First-principles data

Q: What does r²SCAN give for Cd₂Ga₂KRb₄Se₈Tl [P2₁] (temperature: 300)?
A: The lattice thermal conductivity in its best direction at 300 K by the Boltzmann equation in r2SCAN is 0.32 W/(m K), the mean lattice thermal conductivity with one isotope of each element at 300 K by the Boltzmann equation in r2SCAN is 0.25 W/(m K), the share of the heat-carrying phonons' scattering that is by four-phonon collisions at 300 K by the Boltzmann equation in r2SCAN is 18.7 %, the free path beyond which half of the heat is carried at 300 K by the Boltzmann equation in r2SCAN is 3.5 nm, the lattice thermal conductivity along a at 300 K by the Boltzmann equation in r2SCAN is 0.20 W/(m K) and the lattice thermal conductivity along b at 300 K by the Boltzmann equation in r2SCAN is 0.22 W/(m K).

Task: estimate the anisotropic Eliashberg theory in r2SCAN result for Ta3B2S3 [P3m1].
Answer: superconducting temperature by anisotropic Eliashberg theory in r2SCAN 0.2 K

Task: estimate the r²SCAN result for Al₃GaS₆ [Pc].
Answer: shear modulus 26 GPa and Young's modulus 64 GPa

Task: estimate the r²SCAN result for Ca3Zr4TaN8 [R-3m].
Answer: density 6.45 g/cm³, energy above competing phases 54 meV/atom, cohesive energy 6.39 eV/atom and states at Fermi level 0.18 per eV per atom

Task: estimate the HSEsol result for Hg₂O₄W [C2/c].
Answer: calculated band gap 3.01 eV

Task: estimate the HSE06 result for MgMnSe₂ [P-4m2].
Answer: calculated band gap 3.46 eV

Task: estimate the r²SCAN result for MnP-type IrSi [Pnma].
Answer: states at Fermi level 0.349 per eV per atom

Task: estimate the MPB, on r2SCAN with the gap of HSE06 result for Al₃GaO₆ [R3].
Answer: shortest wavelength at which a waveguide's dispersion is anomalous 505 nm

Task: estimate the r²SCAN result for a (221) slab of GaTe₆Y₃ [Cmc2₁].
Answer: surface energy 0.38 J/m²

Task: estimate the r²SCAN result for CrO₆Rh₃ [Pc].
Answer: bulk modulus 255 GPa

Q: What does r²SCAN give for LiGaTi2O6 [Cm]?
A: The electronic permittivity is 4.63, the lowest optical vibration at Γ is 126 cm⁻¹, the highest vibration at Γ, with the longitudinal shift is 861 cm⁻¹, the lowest polar vibration is 126 cm⁻¹ and the static birefringence is 1.90.

Task: estimate the HSE06 result for LaO₃Sc [Imma].
Answer: calculated least direct gap 5.57 eV and calculated band gap with spin-orbit coupling 5.57 eV
In experiments on LaO3Sc (Pnma), the band gap is 6.0 eV (onset of optical conductivity).

Q: What does r2SCAN+U give for BiCoMnO₅ [Pbam]?
A: The shear modulus is 70 GPa and the Young's modulus is 182 GPa.

Q: What does HSE06 give for CaAl2O4 [P21/c]?
A: The calculated band gap is 6.26 eV.

Q: What does r²SCAN give for NO₅Sc₆ [C2/m]?
A: The net moment is 0.00 μB per atom.

Q: What does r2SCAN+rVV10 give for GeKNbO₅ [P-1]?
A: The net moment is 0.00 μB per atom.

Task: estimate the r²SCAN result for Ba2LaGaO5 [P21/c].
Answer: shear modulus 34 GPa and Young's modulus 89 GPa

Q: What does r²SCAN give for Fe₃Ge₄Sb₃ [Im-3m]?
A: The volume is 16.6 Å³ per atom.

Q: What does AMSET without the carriers' screening of phonons (r2SCAN's bands fitted to HSE06's, with spin-orbit coupling) give for Ge₃Se₄Sn [R3m] (temperature: 900, bands: hse06, carriers: electrons, doping: 19)?
A: The Seebeck coefficient with 10¹⁹ electrons per cm³ at 900 K by AMSET is -264 μV/K, the peak power factor with electrons at 900 K by AMSET is 31.4 μW/(cm K²), the peak power factor with electrons at 900 K by AMSET along the best axis is 40.2 μW/(cm K²), the ratio of the best axis's peak power factor with electrons at 900 K by AMSET to the worst axis's at that doping is 1.5 and the peak figure of merit with electrons at 900 K for an assumed lattice is 1.14.

Q: What does r²SCAN give for As₄MgSi₂Zn [I-4]?
A: The volume is 22.4 Å³ per atom.

Q: What does Boltzmann equation in the hybrid HSE06 give for CaTi2O4 [Cmcm]?
A: The share of the lattice thermal conductivity that is tunnelling between modes in HSE06 at 300 K is 4.00 % and the mean width of the phonons, as a share of their frequency, in HSE06 at 300 K is 1.4 %.

Task: estimate the r2SCAN+rVV10 result for Al₂PtTe₄ [I4/m] (temperature: 300).
Answer: lattice thermal conductivity along c at 300 K by the Boltzmann equation in r2SCAN 6.76 W/(m K)

Task: estimate the derived from AMSET without the carriers' screening of phonons (r2SCAN's bands fitted to HSE06's, with spin-orbit coupling), and from the phonons' Boltzmann equation (r2SCAN) result for RbBaYWO6 [P42/mmc].
Answer: peak figure of merit with electrons at 900 K for the lattice scaled from 300 K 0.42

Q: What does r²SCAN give for Mo2Mn3Ge3 [P63/mcm]?
A: The energy of formation is -0.14 eV per atom.

Task: estimate the r2SCAN+U result for Cs2NiGaO4 [I-4].
Answer: shear modulus 29 GPa and Young's modulus 76 GPa

Task: estimate the Boltzmann equation in r2SCAN, with Bi's mass set to 121.8 result for Bi3Cu9Cd3SnS13 [R3] (temperature: 300, mass of: Bi, mass: 121.8).
Answer: share of the lattice thermal conductivity that is tunnelling between modes at 300 K by the Boltzmann equation in r2SCAN, with one element's mass changed 27.17 %, share of the heat-carrying phonons' scattering that is by four-phonon collisions at 300 K by the Boltzmann equation in r2SCAN, with one element's mass changed 13.9 %, free path beyond which half of the heat is carried at 300 K by the Boltzmann equation in r2SCAN, with one element's mass changed 32.6 nm, lattice thermal conductivity along a at 300 K by the Boltzmann equation in r2SCAN, with one element's mass changed 0.84 W/(m K), lattice thermal conductivity along b at 300 K by the Boltzmann equation in r2SCAN, with one element's mass changed 0.84 W/(m K) and lattice thermal conductivity along c at 300 K by the Boltzmann equation in r2SCAN, with one element's mass changed 0.85 W/(m K)

Task: estimate the r²SCAN result for Fe₂Pd [Cmcm].
Answer: density 9.12 g/cm³, energy above competing phases 58 meV/atom, cohesive energy 4.51 eV/atom and states at Fermi level 0.68 per eV per atom

Task: estimate the r2SCANh result for NdO₄Ta [Cmc2₁] (remark: 4f moments left out).
Answer: net moment 0.00 μB per atom

Q: What does HSE06 give for wurtzite-derived BeCN₂?
A: The net moment is 0.00 μB per atom.

Q: What does r2SCAN+D4 give for TiSiTe [P4/nmm]?
A: The bulk modulus is 51 GPa.

Q: What does r²SCAN give for scheelite-type SrMoO4 [I41/a]?
A: The density is 4.69 g/cm³, the energy above competing phases is -256 meV/atom and the cohesive energy is 5.90 eV/atom.
In the lab, it shows a density of 4.662 g/cm³ (298 K).

Q: What does G0W0@r2SCAN give for Ba4YBi2TaO12 [R3]?
A: The calculated least direct gap by G0W0, before the exciton is 2.83 eV.